When Zr₆PdSe₂ [P-62m] is calculated with r2SCAN+SOC, the density of states within about 0.2 eV of the Fermi level is 0.513 states/eV per atom.
When HfAl₂F₈ [C2/m] ((010)-plane biaxial strain: -2%) is calculated with HSE06, the calculated band gap is 4.0 eV.
When NbMo [Pm-3m] is calculated with PET-OMAD-S (machine-learned potential), the elastic Debye temperature is 321.6 K. Measurements on Nb0.5Mo0.5 (alloy, bcc, Im-3m) find a Debye temperature of 380 K (calorimetric).
When AuPd4Sb [R-3m] is calculated with optB88-vdW, the density of states within about 0.2 eV of the Fermi level is 0.400 states/eV per atom.
When Nb₄Mn₂Ir₄NiPtAl₄ [I-42m] is calculated with MACE-MPA-0 (machine-learned potential), the bulk modulus is 221 GPa.
We ran LDA on niobium dioxide [Fmm2] and found that its density of states within about 0.2 eV of the Fermi level is 0.507 states/eV per atom and its mean Fermi velocity is 2.727 10⁵ m/s.
We ran mBJ on Sc₂Se₂Te [Immm] ((001)-plane biaxial strain: -1%) and found that its hole mass (harmonic mean over directions) is 0.278 m_e.
When bismuth oxysulfide [Pnnm] is calculated with N12, the median energy of the optical transitions is 4.187 eV.
We ran PBEsol on RuCu3Al5 [I-4m2] (-1.2% uniaxial strain along [100]) and found that its volume is 15 Å³/atom.
When TaMo₂C₂ [R-3m] is calculated with SevenNet-l3i5 (machine-learned potential) (remark: without LO-TO splitting), the highest zone-center phonon frequency is 604 cm-1.
When Sr2GeO4 [Ama2] is calculated with MACE-MPA-0 (machine-learned potential), the volume is 16 Å³/atom.
When AuNaS [Cmcm] is calculated with PBEsol, the elastic Debye temperature is 134.9 K and the hole mass (harmonic mean over directions) is 0.746 m_e.
When indium selenide chloride [Pmmn] is calculated with r2SCAN+D3(BJ), the formation energy is -1.0 eV/atom.
When cadmium hexafluorozirconate [P-31c] ((0001)-plane biaxial strain: -1.5%) is calculated with HSE06, the lattice constant a is 5.506 Å, the lattice constant c is 10.28 Å, the density is 3.907 g/cm³, the mean distance to the nearest neighbour is 2.042 Å, the shortest distance from Cd to its first shell of neighbours is 2.242 Å and the longest distance from Cd to its first shell of neighbours is 2.242 Å.
When In3Al2N3As2 [Cm] is calculated with rSCAN (remark: doubtful: it includes the strain energy of another functional's geometry), the formation energy is -0.4 eV/atom.
When InBAs₂ [P3m1] is calculated with PBEsol, the density of states within about 0.2 eV of the Fermi level is 0.207 states/eV per atom.
We ran PET-OMAD-S (machine-learned potential) on ZrTa3C4 [C2/m] (-0.8% uniaxial strain along [100]) and found that its volume is 11 Å³/atom.
We ran GW (G0W0 from PBEsol) on AuVF₆ [R-3] (uniaxially strained by +2% along [0001]) and found that its calculated band gap is 2.5 eV.
When HfTaV₂O₆ [R3] is calculated with BEEF-vdW (remark: not the ground state; doubtful: it includes the strain energy of another functional's geometry), the formation energy is -2.5 eV/atom.
We ran HSE06+D3 on C₃H₄I₂O₂ [P2₁/c] (pressurized to 1.5 GPa) and found that its volume is 15 Å³/atom. As measured, C3H4I2O2 (P21/c) at ambient pressure has a volume of 16.35 Å³/atom (130 K, diffraction).
We ran r²SCAN on YGaN₂ [P3m1] (pressurized to 3 GPa) (remark: doubtful) and found that its hole mass (harmonic mean over directions) is 8.854 m_e.
When GaB₄P₄Sb [Imm2] is calculated with r²SCAN, the density of states within about 0.2 eV of the Fermi level is 0.023 states/eV per atom.
When CsNiS₂ [Immm] is calculated with r²SCAN, the formation energy is -0.8 eV/atom.
When ordered Mg₀.₅Cd₀.₂₅Hg₀.₂₅Se₀.₂₅Te₀.₇₅ [Pm] is calculated with r2SCANh, the calculated band gap is 1.9 eV.